PBE run on PbHgSeTe (space group R3m) finished: atomic volume = 30.3 Å^3/atom
PBE run on cubic PtSi (space group F-43m, no. 216) finished: atomic volume = 20.1 Å^3/atom [experiment: PtSi (Pnma): volume = 14.79 Å³/atom (diffraction)]
PBE run on Nb3Mo5N8 (space group Cm), -0.8% uniaxial strain along [100] finished: E_strain = 0.922 meV/atom, stress along the uniaxial loading direction (positive for tension) = -3.179 GPa
WC run on AuAgAl (space group R3m) finished: DOS within ~0.2 eV of EF = 0.251 states/eV per atom, Fermi-surface average of vF = 10.48 10⁵ m/s
WC run on YF, nanosheet finished: calculated band gap = 0.00 eV
PBE run on orthorhombic HfCoSi2 (space group Pmma, no. 51) finished: E_form = -0.42 eV per atom
PBEsol run on rhombohedral Y2SbBi (space group R-3m, no. 166) finished: DOS within ~0.2 eV of EF = 0.160 states/eV per atom, Fermi-surface average of vF = 7.340 10⁵ m/s
PBE run on La2CdS4 (space group Fd-3m) finished: electron effective mass = 0.25 m_0
MEAM (force field) run on A15 V3Pt (space group Pm-3n, no. 223), +3% uniaxial deformation along [001], cell otherwise fixed finished: E_strain = 11.68 meV/atom, stress along the uniaxial loading direction (positive for tension) = 8.490 GPa
PBE run on WGeSi (space group I4mm), -0.75% biaxial strain in the (001) plane finished: strain along the (001) plane normal = 0.330 %
LDA run on L10 NiFe finished: E_form = -0.03 eV per atom
PET-MAD-S 1.6 (machine-learned potential) run on VWCN (space group Pmn21) finished: Hill shear modulus = 230.6 GPa, aggregate Young's modulus Y (VRH) = 554.7 GPa
PBE run on hexagonal ordered Ta0.5Nb0.5C (space group P-6m2, no. 187), P-6m2 ordering, 25% unlike pairs finished: DOS within ~0.4 eV of EF = 0.764 states/eV per atom
PBE run on cubic Ba2ZnOsO6 (space group Fm-3m, no. 225) finished: DOS within ~0.2 eV of EF = 0.468 states/eV per atom, spin polarization near EF = 95.76 %, largest single-site spin moment (m_max) = 0.849 μ_B
SevenNet-l3i5 (machine-learned potential) run on Pt9Al2Ge (space group P-3m1) finished: incompressibility = 214 GPa
PET-OMat-S (machine-learned potential) run on trigonal BaCa2Sb2 (space group P-3m1, no. 164) finished: lowest optical phonon frequency at Γ (imaginary shown as negative) = 67.95 cm⁻¹